First-principles data

CuGaSeTe (I212121, orthorhombic), +2.4% biaxial (100) strain at constant perpendicular cell length; r2SCAN+rVV10+SOC; theoretical smallest valence-to-conduction band gap at the same k-point: 0.241 eV; vs experiment: CuGaSeTe (I-42d): band gap = 1.4 eV (film, optical transmittance and reflectance)
Mg3CdTeS3 (R3m, rhombohedral), uniaxial strain ε = +0.5% along [11-20]; DFT-LDA; theoretical smallest valence-to-conduction band gap at the same k-point: 1.482 eV
Mo3SSe4Te (Cm, monoclinic), -3.6% (100) biaxial strain; r2SCAN+D3(BJ); theoretical smallest valence-to-conduction band gap at the same k-point: 1.399 eV
Na2LiSb (F-43m, cubic); evGW0@r2SCAN; theoretical smallest valence-to-conduction band gap at the same k-point: 2.165 eV
Bi2Ge2O7 (C2/m, monoclinic), at 12 GPa; hybrid DFT (HSE06); theoretical smallest valence-to-conduction band gap at the same k-point: 3.416 eV
ScAlN2 (I41/amd), at 4 GPa; RS-DDH; theoretical smallest valence-to-conduction band gap at the same k-point: 2.033 eV
CdCN2 (R-3m, rhombohedral), uniaxial strain ε = +0.75% along [11-20]; hybrid DFT (HSE06); theoretical smallest valence-to-conduction band gap at the same k-point: 3.674 eV
InAl3P4 (P-4m2, tetragonal), at 0.5 GPa; PBE0-1/3; theoretical smallest valence-to-conduction band gap at the same k-point: 3.385 eV
MgCdZnS3 (R3m, rhombohedral); optB88-vdW; theoretical smallest valence-to-conduction band gap at the same k-point: 1.661 eV
BaY2O4 (Fd-3m, cubic); r2SCAN50; theoretical smallest valence-to-conduction band gap at the same k-point: 8.370 eV
RbPbTlBr6 (P312, trigonal); r2SCAN+rVV10; theoretical smallest valence-to-conduction band gap at the same k-point: 1.876 eV
Pb4SSe2Te (R3m, rhombohedral), +3% biaxial (11-20) strain at constant perpendicular cell length; hybrid DFT (HSE06); theoretical smallest valence-to-conduction band gap at the same k-point: 1.204 eV; energy relative to the unstrained structure: 12.88 meV per atom; ⟨σ_∥⟩ (tension positive): 2.041 GPa
SnSi3Ge4 (R3m, rhombohedral); DFT (r2SCAN); theoretical smallest valence-to-conduction band gap at the same k-point: 0.174 eV
HRhS2 (Pmn21, orthorhombic), -1% (010) biaxial strain; BEEF-vdW; theoretical smallest valence-to-conduction band gap at the same k-point: 0.535 eV
CuHg2BS4 (I-4, tetragonal); hybrid DFT (HSE06); theoretical smallest valence-to-conduction band gap at the same k-point: 1.333 eV; harmonic mean of the directional hole effective masses: 0.355 mₑ
RbAgZnS2 (C2/c, monoclinic); DFT (PBEsol); theoretical smallest valence-to-conduction band gap at the same k-point: 1.124 eV; vs experiment: RbAgZnS2 (alloy, I4/mmm): band gap = 2.05 eV (UV-vis diffuse reflectance)
PbSiP2 (I-42d, tetragonal); DFT (PBEsol) (remark: doubtful: the gap is so narrow that the bands may be crossed or inverted); theoretical smallest valence-to-conduction band gap at the same k-point: 0.281 eV
Sc3AsS2Se4 (Cm), +2.25% uniaxial strain along [010], other dimensions held; HSE03; theoretical smallest valence-to-conduction band gap at the same k-point: 1.525 eV
Li2ZnSiSe2S2 (C2, monoclinic); hybrid DFT (HSE06); theoretical smallest valence-to-conduction band gap at the same k-point: 4.130 eV; harmonic mean of the directional hole effective masses: 0.922 mₑ; shear modulus (VRH average): 21.33 GPa; Hill-averaged Young's modulus: 54.86 GPa; Poisson's ratio (Voigt–Reuss–Hill average): 0.286; polycrystalline longitudinal sound velocity: 4.684 km/s
ScInS2 (R-3m), -0.5% biaxial strain in the (0001) plane; DFT (PBEsol); theoretical smallest valence-to-conduction band gap at the same k-point: 1.161 eV
Y2C3N6 (C2/m, monoclinic); LC-ωPBE; theoretical smallest valence-to-conduction band gap at the same k-point: 8.967 eV
Li3PSe4 (Pmn21); evGW0@r2SCAN; theoretical smallest valence-to-conduction band gap at the same k-point: 3.837 eV
CaTi2O5 (Pmmn, orthorhombic); evGW@r2SCAN; theoretical smallest valence-to-conduction band gap at the same k-point: 6.601 eV
Cs2AgI (P4/mmm, tetragonal); TPSS; theoretical smallest valence-to-conduction band gap at the same k-point: 1.660 eV